According to PBE, RbGd₂F₇ (R-3m) has a net moment of 0.00 μB/atom. According to HSE06, KHgAs (P6₃/mmc) has a volume of 30.5 Å³/atom. In the lab, KHgAs (P63/mmc) shows a volume of 29.24 Å³/atom (diffraction). At the r2SCAN level, EuRh2 (Fd-3m) shows an energy of formation of -0.50 eV/atom. According to r2SCAN+U, LiCo₂TeO₆ (Fdd2) (remark: the magnetic order is undecided) has a net moment of 0.30 μB/atom.